Computed values

| compound | space group | case | method | volume per atom [Å³/atom] | expt. |
|---|---|---|---|---|---|
| YNb2Ge2 | I4/mmm | - | rSCAN | 20 | - |
| Hf2WRu | No. 123 | - | LDA | 17 | - |
| AgCuHgGeSe4 | I-4 | - | BEEF-vdW | 27 | - |
| SrAgIn | No. 44 | ε_biax = -1.5% in the (001) plane | HSE06 | 28 | - |
| ordered RhBiSe0.5S0.5 | No. 4 | - | r2SCAN+SOC | 21 | - |
| TaNb2V2Mo | No. 65 | - | r2SCAN | 16 | - |
| Mg3Cd2HgSe6 | No. 156 | - | PBEsol | 27 | - |
| Ge2W | No. 139 | - | HSE06 | 15 | - |
| ordered Sc0.5Al0.5N | No. 166 | - | MACE-MPA-0 (machine-learned potential) | 10 | - |
| CaMgSb | No. 139 | - | SCAN | 27 | - |
| Mg2Zn4Se3Te3 | No. 156 | - | OFR2 | 26 | - |
| MgZr3O | No. 221 | - | WC | 18 | - |
| Ca2P2O7 | C2/m | - | r2SCAN | 13 | Ca2P2O7 (P41): volume = 12.27 Å³/atom (diffraction) |
| VGaF6 | No. 148 | ε_biax = +0.75% in the (0001) plane | HSE12s | 13 | - |
| TaPdSi | No. 189 | - | PBEsol | 15 | - |
| Pd2Co3In3 | No. 189 | - | r2SCAN | 17 | - |
| Ba4BiTe2Br | I4/mmm | - | r2SCAN | 44 | - |
| ordered Sc2Se1.5S0.5Te | No. 5 | ε_biax = -1% in the (010) plane | HSE03+SOC | 26 | - |
| In2Ga2AlAs5 | I-4m2 | - | PET-OMat-S (machine-learned potential) | 26 | - |
| Zn3LaAl8 | No. 156 | - | MACE-MPA-0 (machine-learned potential) | 19 | - |
| LiVF6 | No. 225 | - | HSE06 | 14 | - |
| In2N | No. 166 | - | HSE06+D3(BJ) | 16 | - |
| ordered ZnSn0.5Si0.5As2 | No. 121 | ε_biax = +1.6% in the (001) plane | r2SCAN | 24 | - |
| ordered LiCl0.75Br0.25 | No. 221 | - | r2SCAN | 18 | - |